Calculated properties

| formula | symmetry | case | theory | remark | result | measured |
|---|---|---|---|---|---|---|
| A15-type V3Ge | - | -1.5% isotropic strain within the (001) plane | DFT (LDA) | - | electronic density of states near the Fermi level (within about 0.2 eV) 1.262 states/eV per atom; E(ε) − E(0) 1.357 meV atom⁻¹; mean in-plane stress σ∥ (positive = tensile) -3.386 GPa | - |
| SnSi3C2Ge2 | Pmm2 | (001)-plane biaxial strain: +3%, cell clamped out of plane | DFT (r2SCAN) | - | electronic density of states near the Fermi level (within about 0.2 eV) 0.223 states/eV per atom; mean in-plane stress σ∥ (positive = tensile) 6.308 GPa | - |
| TiMoAl4 | Amm2 | -2% isotropic strain within the (010) plane | RPBE | - | electronic density of states near the Fermi level (within about 0.2 eV) 0.663 states/eV per atom | - |
| ordered Sn1.5Ge0.5C | P3m1 | - | PBE+SOC | - | electronic density of states near the Fermi level (within about 0.2 eV) 0.226 states/eV per atom | - |
| Li2AuP | P63/mmc | +2.4% biaxial strain in the (0001) plane | DFT-PBEsol | - | electronic density of states near the Fermi level (within about 0.2 eV) 0.073 states/eV per atom; E(ε) − E(0) 11.93 meV atom⁻¹; mean in-plane stress σ∥ (positive = tensile) 5.002 GPa | - |
| CoCuSbP | P3m1 | -1% isotropic strain within the (11-20) plane | DFT (LDA) | - | electronic density of states near the Fermi level (within about 0.2 eV) 0.514 states/eV per atom; average band velocity magnitude at EF 5.150 10⁵ m/s; E(ε) − E(0) 1.616 meV atom⁻¹; mean in-plane stress σ∥ (positive = tensile) -1.736 GPa | - |
| Ni6GaBi | Pmm2 | +3% isotropic strain within the (010) plane | DFT-PBE | doubtful | electronic density of states near the Fermi level (within about 0.2 eV) 0.884 states/eV per atom | - |
| FeCoB2 | Pmc21 | -3.6% biaxial strain in the (001) plane | WC | - | electronic density of states near the Fermi level (within about 0.2 eV) 0.538 states/eV per atom; spin polarization near the Fermi level -54.98 %; maximum spin magnetic moment on a single atom 1.045 μ_B | - |
| TlAuBi2 | P4/mmm | - | DFT (LDA) | - | electronic density of states near the Fermi level (within about 0.2 eV) 0.509 states/eV per atom | - |
| ScGe2InTe5 | P3m1 | - | rev-vdW-DF2 | doubtful | electronic density of states near the Fermi level (within about 0.2 eV) 0.148 states/eV per atom | - |
| BaHfFe2Si2 | P4mm | +1.6% isotropic strain within the (100) plane | DFT-PBE | - | electronic density of states near the Fermi level (within about 0.2 eV) 0.782 states/eV per atom; E(ε) − E(0) 3.982 meV atom⁻¹; mean in-plane stress σ∥ (positive = tensile) 1.950 GPa | - |
| Be5Au | F-43m | - | DFT (LDA) | - | electronic density of states near the Fermi level (within about 0.2 eV) 0.156 states/eV per atom | - |
| cadmium | I4/mmm | - | DFT-PBE | - | electronic density of states near the Fermi level (within about 0.2 eV) 0.321 states/eV per atom; average band velocity magnitude at EF 13.80 10⁵ m/s | - |
| Zr2CSn MAX phase | - | +1.5% isotropic strain within the (0001) plane | RPBE | - | electronic density of states near the Fermi level (within about 0.2 eV) 0.382 states/eV per atom | - |
| Ag3Pt | Pm-3m | +0.75% biaxial strain in the (001) plane | MS2 | - | electronic density of states near the Fermi level (within about 0.2 eV) 0.294 states/eV per atom; average band velocity magnitude at EF 8.354 10⁵ m/s | - |
| indium | I4/mmm | 8 GPa | r2SCAN+rVV10 | - | electronic density of states near the Fermi level (within about 0.2 eV) 0.393 states/eV per atom; average band velocity magnitude at EF 16.66 10⁵ m/s; Drude plasma energy ħω_p averaged over directions 11.80 eV; basal-plane Drude plasma energy ħω_p 11.77 eV; ħω_p,c 11.85 eV; mean ρ0 × λ over crystal directions 6.264 10⁻¹⁶ Ω m² | In (I4/mmm) at ambient pressure: plasma energy = 10.9 eV (unrestricted Drude plus two-Lorentz fit) |
| WMoGeSi3 | Amm2 | [001] axis strained uniaxially by -2.25% | DFT-PBE | doubtful | electronic density of states near the Fermi level (within about 0.2 eV) 0.094 states/eV per atom | - |
| HfPtSi4 | Amm2 | using the TiPtSi4 cell parameters | DFT-PBE | - | electronic density of states near the Fermi level (within about 0.2 eV) 0.436 states/eV per atom | - |
| Cu2Ag5In3 | Pm | (001)-plane biaxial strain: +3%, cell clamped out of plane | DFT (r2SCAN) | - | electronic density of states near the Fermi level (within about 0.2 eV) 0.324 states/eV per atom | - |
| PdNiSi2 | Pmc21 | -3% biaxial strain in the (100) plane | DFT (r2SCAN) | - | electronic density of states near the Fermi level (within about 0.2 eV) 0.222 states/eV per atom | - |
| PtSeTe | P3m1 | - | DFT-PBEsol | - | electronic density of states near the Fermi level (within about 0.2 eV) 0.335 states/eV per atom | - |
| PtPdSi | P-62m | (0001)-plane biaxial strain: -1.5%, cell clamped out of plane | DFT-PBE | - | electronic density of states near the Fermi level (within about 0.2 eV) 0.185 states/eV per atom; E(ε) − E(0) 9.864 meV atom⁻¹; mean in-plane stress σ∥ (positive = tensile) -7.494 GPa | - |
| PbBi5 | P-62m | at 6 GPa | DFT-PBE | doubtful | electronic density of states near the Fermi level (within about 0.2 eV) 0.524 states/eV per atom | - |
| Ti3Cu2Al2 | I4mm | -4.5% isotropic strain within the (001) plane | DFT (r2SCAN) | - | electronic density of states near the Fermi level (within about 0.2 eV) 0.652 states/eV per atom; E(ε) − E(0) 31.02 meV atom⁻¹; mean in-plane stress σ∥ (positive = tensile) -7.444 GPa | - |
| TiNbAl6 | C2/m | -2.4% biaxial strain in the (100) plane | DFT-PBEsol | - | electronic density of states near the Fermi level (within about 0.2 eV) 0.295 states/eV per atom; E(ε) − E(0) 18.76 meV atom⁻¹; mean in-plane stress σ∥ (positive = tensile) -8.254 GPa | - |
| eta-Cu2In | P63/mmc | at 7.5 GPa | optB88-vdW | - | electronic density of states near the Fermi level (within about 0.2 eV) 0.185 states/eV per atom | - |
| ordered Sn0.875Ge0.125 | P-43m | (110)-plane biaxial strain: +1.5%, cell clamped out of plane | DFT (LDA) | - | electronic density of states near the Fermi level (within about 0.2 eV) 0.054 states/eV per atom; E(ε) − E(0) 5.173 meV atom⁻¹; mean in-plane stress σ∥ (positive = tensile) 1.627 GPa | - |
| TaWC2 | P4/mmm | - | optB86b-vdW | - | electronic density of states near the Fermi level (within about 0.2 eV) 0.406 states/eV per atom; average band velocity magnitude at EF 8.207 10⁵ m/s | - |
| Ta2S5 | Cmmm | - | DFT (LDA) | - | electronic density of states near the Fermi level (within about 0.2 eV) 0.560 states/eV per atom | - |
| Mo2Ru2CN3 | P3m1 | - | DFT (r2SCAN) | - | electronic density of states near the Fermi level (within about 0.2 eV) 0.794 states/eV per atom | - |
| MnPtIn | P6_3/mmc | - | DFT-PBE | - | electronic density of states near the Fermi level (within about 0.2 eV) 0.546 states/eV per atom; spin polarization near the Fermi level -34.89 %; maximum spin magnetic moment on a single atom 3.809 μ_B | - |
| CaY2CrO6 | R-3 | 4 GPa | DFT-PBEsol | - | electronic density of states near the Fermi level (within about 0.2 eV) 0.545 states/eV per atom; spin polarization near the Fermi level 100 %; maximum spin magnetic moment on a single atom 1.841 μ_B | - |